Calculated properties

According to PBEsol, Al2InP2As (P3m1, no. 156) has an average electron effective mass of 0.34 m₀.
At the r2SCAN level, NaK3I4 (Pm-3m, no. 221) shows an average electron effective mass of 0.35 m₀.
According to PBEsol, VCoSi (F-43m) has an average electron effective mass of 0.34 m₀.
At the LDA+SOC level, half-Heusler NiScSb (remark: doubtful: the gap is so narrow that the bands may be inverted) shows an average electron effective mass of 0.82 m₀.
At the PBEsol+SOC level, antifluorite Na2Se shows an average electron effective mass of 0.22 m₀.
According to r²SCAN+D4, zincblende BP (shear strain of +3.38% between the [110] and [001] directions) has an average electron effective mass of 0.32 m₀. Experimentally, unstrained BP (zincblende, F-43m) has an electron mass of 0.67 m_e (300 K).
According to WC, cubic CdS (F-43m, no. 216) (+2.4% equibiaxial strain in (001)) has an average electron effective mass of 0.11 m₀. In experiments on unstrained CdS (hexagonal, P63mc), the electron mass is 0.21 m_e.
At the PW91 level, Bi2O2Se (I4/mmm) (+1.5% biaxial strain in the (001) plane) shows an average electron effective mass of 0.16 m₀. Experiment gives unstrained Bi2O2Se (I4/mmm) an electron mass of 0.13 m_e (in the basal plane, Shubnikov-de Haas oscillations).